Computed values

Ni$_2$Ga$_2$Sn (P-3m1), -1.5% isotropic strain within the (0001) plane | HSE03 | computed E$_{gap}$ 0.00 eV
ordered Hg$_{0.25}$Mg$_{0.75}$Te (Amm2), +2% uniaxial strain parallel to [001] | v2-sregTM | computed E$_{gap}$ 1.19 eV
ordered Ge$_{0.25}$Sn$_{0.75}$O$_2$ (Pmmm) | DFT-LDA | computed E$_{gap}$ 0.57 eV
Mo$_4$Pt (R-3m) | PBEsol+DMFT | computed E$_{gap}$ 0.00 eV
InGaNAs (Pmc21) | HSE12s | computed E$_{gap}$ 0.43 eV
Ga2Al3As5 (R3m), at 4 GPa | GGA-PBEsol | computed E$_{gap}$ 1.14 eV
MgCd$_3$Te$_2$S$_2$ (Fmm2) | HSEsol | computed E$_{gap}$ 1.66 eV
ordered In$_{0.8}$Al$_{0.2}$P (Imm2) | GGA-PBEsol | computed E$_{gap}$ 0.96 eV; vs lab value: In0.8Al0.2P (P63mc): band gap = 1.8 eV (nanostructure, 300 K, broad cathodoluminescence peak assigned to the shell)
Cd$_5$ZnS$_4$Te$_2$ (P3m1) | LAK | computed E$_{gap}$ 0.42 eV
Cs3PS3 (R3m) | B1WC | computed E$_{gap}$ 3.39 eV
Cs$_3$RbCu$_2$P$_2$ (Pm), (100)-plane biaxial strain: -3.6%, cell clamped out of plane | r2SCAN+D4 | computed E$_{gap}$ 0.89 eV
SnGe4O9 (C2) | vdW-DF3-opt2 | computed E$_{gap}$ 3.16 eV